Calculated properties

hexagonal barium metaplumbate (space group P63/mmc, #194) / PET-OMat-S (machine-learned potential) / cell volume per atom: 18 Å3/atom [expt.: BaPbO3 (C2/m): volume = 15.47 Å³/atom (diffraction)]
rhombohedral ScAlN2 (space group R-3m, #166) / WC / cell volume per atom: 10 Å3/atom
monoclinic Ge4S3Se (space group C2/m, #12) / DFT-PBE / cell volume per atom: 21 Å3/atom
InBP2 (space group C2/m) / DFT-PBEsol / cell volume per atom: 17 Å3/atom
orthorhombic Pb6Sn2Se3Te5 (space group Amm2, #38), (001)-plane biaxial strain: -1% / PET-OMat-S (machine-learned potential) / cell volume per atom: 32 Å3/atom
Ba2SrTi3O9 (space group Cmmm) / DFT-PBE / cell volume per atom: 13 Å3/atom
Ti8CN3 (space group P2/m), at 9 GPa / DFT-r2SCAN / cell volume per atom: 12 Å3/atom
hexagonal molybdenum sulfide selenide (space group P-6m2, #187), (0001)-plane biaxial strain: +1.5% / PET-MAD-S 1.6+D3(BJ) (machine-learned potential) / cell volume per atom: 20 Å3/atom
tetragonal copper(II) fluoride (space group P42/mnm, #136) / PET-OMat-S (machine-learned potential) / cell volume per atom: 12 Å3/atom [expt.: CuF2 (P21/c): volume = 11.45 Å³/atom (diffraction)]
Y3Sc2InN6 (space group P3m1), +0.5% biaxial strain in the (0001) plane / DFT-PBE / cell volume per atom: 13 Å3/atom
trigonal Hf4Ti2CN5 (space group P-3m1, #164) / PW91 / cell volume per atom: 11 Å3/atom
rhombohedral Au4SrP2 (space group R-3m, #166) / DFT-PBE / cell volume per atom: 20 Å3/atom
K2SbNbO6 (space group P4/mmm) / PET-OMat-S (machine-learned potential) / cell volume per atom: 13 Å3/atom
orthorhombic Ti2SiGe (space group Pmmm, #47) / DFT-r2SCAN / cell volume per atom: 15 Å3/atom
SrAl2PbO6 (space group P4/mmm), at 4 GPa / PW91 / cell volume per atom: 11 Å3/atom
Ta3Ir2Co6Al (space group Cm) / DFT-PBEsol / cell volume per atom: 13 Å3/atom
orthorhombic Te2MoSe9 (space group Cmmm, #65) / PET-MAD-S 1.6 (machine-learned potential) / cell volume per atom: 38 Å3/atom
orthorhombic Ti2TaNbAl12 (space group Pmmm, #47), +1% uniaxial deformation along [100] / DFT-PBEsol / cell volume per atom: 16 Å3/atom
rhombohedral SnSi4C3Ge2 (space group R3m, #160), P = 4 GPa / WC / cell volume per atom: 15 Å3/atom
hexagonal InGaSe2 (space group P63mc, #186), (0001)-plane biaxial strain: -1% / PET-OMat-S+D3(BJ) (machine-learned potential) / cell volume per atom: 27 Å3/atom
trigonal Sn3S5Se (space group P3m1, #156), -1% uniaxial deformation along [11-20] / PBE+D3(BJ) / cell volume per atom: 23 Å3/atom
orthorhombic Co3NiSi8 (space group Cmmm, #65), -2% uniaxial deformation along [010] / GFN1-xTB (tight binding) / cell volume per atom: 14 Å3/atom
cubic Ga2Cu (space group Fm-3m, #225) / DFT-PBEsol / cell volume per atom: 16 Å3/atom [expt.: Ga2Cu (P4/mmm): volume = 15.59 Å³/atom (diffraction)]
wurtzite zinc selenide (space group P63mc, #186), (0001)-plane biaxial strain: +1% / DFT-PBE / cell volume per atom: 24 Å3/atom [expt.: unstrained ZnSe (P63mc): volume = 22.39 Å³/atom (diffraction)]
monoclinic Sn3Si2GeO12 (space group P2, #3) / DFT-PBE / cell volume per atom: 15 Å3/atom
WO3 (space group Pm-3m) / PET-MAD-S 1.6 (machine-learned potential) / cell volume per atom: 14 Å3/atom [expt.: WO3 (P21/c): volume = 13.24 Å³/atom (diffraction)]
tetragonal Ga2PSb (space group P-4m2, #115) / PET-OMAD-S (machine-learned potential) / cell volume per atom: 24 Å3/atom
rhombohedral Zr2Nb3N5 (space group R-3m, #166) / PET-MAD-S 1.6 (machine-learned potential) / cell volume per atom: 11 Å3/atom
Sb (space group Pm-3m) / DFT-r2SCAN / cell volume per atom: 29 Å3/atom [expt.: volume = 31.55 Å³/atom (diffraction)]
trigonal CdPbSeTe (space group P3m1, #156) / DFT-PBEsol / cell volume per atom: 35 Å3/atom
rhombohedral ZnNiTi2O6 (space group R3, #146) / DFT-PBE / cell volume per atom: 10 Å3/atom
trigonal Ge2Sc2Te5 (space group P-3m1, #164) / DFT (LDA) / cell volume per atom: 27 Å3/atom